Simulation summary

Calculations on Br$_{2}$Ti (Fm-3m, #225) with DFT (PBEsol) (remark: without LO-TO splitting) yield a top optical phonon of 161 cm-1.
Calculations on AlBP$_{2}$ (R3m, #160) (under uniaxial strain of -1% in the [11-20] direction) with DFT (PBEsol) yield a lowest optical phonon at the zone centre (negative if imaginary) of 126.6 cm⁻¹, a mean lattice thermal conductivity at 300 K of 62.76 W/(m K), a lattice thermal conductivity across the c axis at 300 K of 63.73 W/(m K), a lattice thermal conductivity along the c axis at 300 K of 60.82 W/(m K) and a mean lattice thermal conductivity at 300 K with a single isotope of each element of 63.69 W/(m K).
With r2SCAN meta-GGA, we obtain for CoNiSi$_{2}$ (P4/mmm, #123) (using the RuCoSi$_{2}$ cell parameters) a calculated band gap of 0.00 eV.
With DFT (PBEsol), we obtain for rock-salt ClK (under an applied pressure of 4 GPa) an elastic constant C44 of 4.20 GPa and a Poisson's ratio (Hill average) of 0.348. Experiment gives ClK (cubic, Fm-3m) at ambient pressure a C44 of 6.31 GPa (single crystal, 298 K). Experiment gives ClK (sylvite, Fm-3m) at ambient pressure a Poisson's ratio of 0.27 (isotropic polycrystal average).
Calculations on rock-salt FLi with DFT (PBE) yield a bulk modulus of 67 GPa. Measurements on it find a bulk modulus of 67.1 GPa (NaCl structure, 298 K, adiabatic).
Calculations on Mg$_{3}$PbSe$_{4}$ (P-43m, #215) with DFT (PBEsol) yield a lowest optical phonon at the zone centre (negative if imaginary) of 45.10 cm⁻¹, a mean electronic relative permittivity of 5.985, a mean lattice thermal conductivity at 300 K of 1.603 W/(m K), a mean lattice thermal conductivity at 300 K with a single isotope of each element of 1.629 W/(m K), a long-wavelength refractive index (mean over directions) of 2.446 and a birefringence (extraordinary less ordinary index) of 0.000.
With DFT (PBEsol), we obtain for AuCu3-type In$_{3}$Y (Pm-3m, #221) (remark: doubtful) a mean Fermi velocity of 6.423 10⁵ m/s.
Calculations on CsCl-type AlIr with DFT-LDA yield a bulk modulus of 260 GPa.
Calculations on Mg3ZnO4 (P4/mmm) (-0.8% biaxial strain in the (001) plane) with PW91 yield an energy relative to the unstrained cell of 1.079 meV/atom and a mean in-plane stress, positive in tension of -2.251 GPa.
Calculations on Na (Im-3m) with DFT-LDA yield an elastic constant C44 of 7.09 GPa and a Poisson's ratio (Hill average) of 0.348. Measurements on it find a C44 of 4.3 GPa and a Poisson's ratio of 0.34 (bcc, 298 K).
With WC, we obtain for zinc-blende OZn (biaxially strained by +2% in the (001) plane) a mean electron mass of 0.11 m_e. When unstrained OZn (P63mc) is measured, the electron mass is 0.3 m_e.
Calculations on AuGa$_{2}$ (Fm-3m, #225) with revPBE yield a bulk modulus of 67 GPa.